With DFT-r2SCAN, we obtain for Hf2ZrAl3 (Cmmm) a lowest optical phonon frequency at Γ (imaginary shown as negative) of 129.3 cm^-1.
Calculations on YZr2N3 (I4/mmm, no. 139) ((001) plane strained biaxially by +1%) with DFT-r2SCAN yield a lowest optical phonon frequency at Γ (imaginary shown as negative) of 175.5 cm^-1.
Calculations on Zr5Nb (C2/m, no. 12) with DFT-r2SCAN yield a lowest optical phonon frequency at Γ (imaginary shown as negative) of -59.42 cm^-1.
Calculations on NbRhCo2 (P4/mmm, no. 123) with DFT-PBEsol yield a lowest optical phonon frequency at Γ (imaginary shown as negative) of 158.8 cm^-1, a phonon resistivity ρph perpendicular to c at room temperature of 11.08 μΩ-cm, a phonon-induced electrical resistivity in the c direction at room temperature of 10.21 μΩ-cm, an EPC constant λ of 0.216 and an electron mean free path at room temperature of 10.08 nm.
Calculations on Ruddlesden–Popper Sr4Ti3O10 ((001) plane strained biaxially by -1%) with r2SCAN+D3(BJ) yield a lowest optical phonon frequency at Γ (imaginary shown as negative) of 78.27 cm^-1, a ⟨ε∞⟩ of 5.096, a n∞ (orientational average) of 2.257 and an optical anisotropy Δn (ne − no) of -0.049. In the lab, unstrained Sr4Ti3O10 (I4/mmm) shows an electronic permittivity of 4.7 (powder, infrared reflectivity fit).
Calculations on PbP2Te4 (R-3m, no. 166) with rVV10 yield a lowest optical phonon frequency at Γ (imaginary shown as negative) of -71.54 cm^-1.
Calculations on PdSn2 (Pnnm, no. 58) with BEEF-vdW yield a lowest optical phonon frequency at Γ (imaginary shown as negative) of 38.48 cm^-1.
Calculations on Cu2ZnSiO4 (C2/m) with DFT-PBEsol yield a lowest optical phonon frequency at Γ (imaginary shown as negative) of 116.6 cm^-1, a ⟨ε∞⟩ of 6.005 and a n∞ (orientational average) of 2.451.
With DFT-HSE06, we obtain for Ti2WNi (Fm-3m) (+1.5% uniaxial strain along [001], other dimensions held) a lowest optical phonon frequency at Γ (imaginary shown as negative) of 187.9 cm^-1.
With DFT (LDA), we obtain for ZnO (zinc monoxide) (F-43m, no. 216) (uniaxial [001] strain of +1.2%) a lowest optical phonon frequency at Γ (imaginary shown as negative) of 403.3 cm^-1.
With vdW-DF3-opt2, we obtain for B2NP (P-4m2, no. 115) (at p = 8 GPa) a lowest optical phonon frequency at Γ (imaginary shown as negative) of 407.2 cm^-1.
Calculations on Ca3As2P (P-62m, no. 189) with DFT-HSE06 yield a lowest optical phonon frequency at Γ (imaginary shown as negative) of 91.64 cm^-1.